Simulation summary

PBE predicts that tetragonal Ba₂TiRuO₆ [P4/mmm, No. 123] (+1.5% equibiaxial strain in (100)) has a volume of 13.3 Å³/atom.

HSE06@PBE gives tetragonal ordered Hf₀.₅Zr₀.₅GeO₄ [P422, No. 89] (+1.2% equibiaxial strain in (001)) a calculated smallest direct gap of 5.696 eV.

PBE predicts that Bi2TaSe3 [P3m1] has a density of states within about 0.4 eV of the Fermi level of 0.549 states/eV per atom.

PBE gives alpha-Ti (-0.8% equibiaxial strain in (0001)) (remark: without LO-TO splitting) a top optical phonon of 178 cm-1.

PBEsol gives triclinic ordered MgSn₀.₂₅Ge₀.₂₅Si₀.₅N₂ [P1, No. 1] (+1% strain applied along the [001] axis) a volume of 11.7 Å³/atom.

PBE+D3(BJ) gives CdGeI4 [Pm] (-2.25% uniaxial strain along [010]) a calculated smallest direct gap of 2.195 eV.

EAM (force field) gives Ag2CuAl [P3m1] (-1.6% uniaxial strain along [11-20]) a volume of 15.8 Å³/atom.

PET-OMat-S (machine-learned potential) gives CdSnSTe [P4/mmm] (at 4 GPa) a volume of 25.3 Å³/atom.

Measurements on unstrained CsI (CsCl type, Pm-3m) find a band gap of 6.1 eV (mostly low-temperature values). PBE predicts that cubic CsI [Fm3̄m, No. 225] (+3% equibiaxial strain in (001)) has a calculated smallest direct gap of 3.731 eV.

AM05 gives Ti3AlB [Pm-3m] a density of states within about 0.2 eV of the Fermi level of 0.605 states/eV per atom.

PET-OMAD-S (machine-learned potential) gives monoclinic GeSi₂N₄ [Pm, No. 6] (+1% strain applied along the [100] axis) a volume of 11.1 Å³/atom.

PBE gives orthorhombic Ba₂CaMnP₃ [Cmce, No. 64] a volume of 27.8 Å³/atom.

PBEsol gives orthorhombic Nb₂WVO₈ [Pmmm, No. 47] a volume of 11.1 Å³/atom.

PBEsol predicts that monoclinic ordered Mg₀.₆Zn₀.₄O [C2/m, No. 12] (+3% axial strain along [001] at fixed cross-section) has an energy relative to the unstrained cell of 8.124 meV/atom and a uniaxial stress, positive in tension of 9.411 GPa.

HSE06@PBE predicts that rhombohedral YGaAl₂O₆ [R32, No. 155] has a calculated smallest direct gap of 4.388 eV.

r²SCAN+SOC gives rhombohedral HfZr₂Nb₂N₅ [R3m, No. 160] (8 GPa) a density of states within about 0.2 eV of the Fermi level of 0.330 states/eV per atom.

rigid-ion Morse (force field) predicts that orthorhombic Sr₃ZrSn₂O₉ [Cmmm, No. 65] has a volume of 13.8 Å³/atom.

RPBE gives tetragonal VHfCN [P4/mmm, No. 123] (remark: doubtful) a net moment of 0.07 μB/atom.

PET-MAD-S 1.6 (machine-learned potential) predicts that orthorhombic Sn₅Ge₂Si₅ [Pmm2, No. 25] (remark: without LO-TO splitting) has a top optical phonon of 423 cm-1.

GW (G0W0 from PBE) predicts that trigonal LuYO₃ [P3m1, No. 156] (+1% equibiaxial strain in (0001)) (remark: doubtful: the result may have an error that comes from the set-up or the analysis) has a calculated band gap of 4.52 eV.

PBEsol gives K3TaNb2O9 [Cm] (remark: doubtful) a hole mass (harmonic mean over directions) of 1.821 m_e.

As measured, LiNbO3 (R3c) has a volume of 10.62 Å³/atom (diffraction). PET-OMAD-S (machine-learned potential) gives ferroelectric LiNbO3 [R3c] a volume of 10.5 Å³/atom.

Experimentally, unstrained CaMgSi2O6 (C2/c) has a volume of 10.98 Å³/atom (diffraction). rigid-ion Morse (force field) gives diopside (CaMgSi2O6) [C2/c] (-1% biaxial strain in the (001) plane) a volume of 11.1 Å³/atom.

MACE-MPA-0 (machine-learned potential) gives tetragonal Mn₂Fe₃PtNi₄ [P4mm, No. 99] a lowest optical phonon at the zone centre (negative if imaginary) of 56.75 cm⁻¹.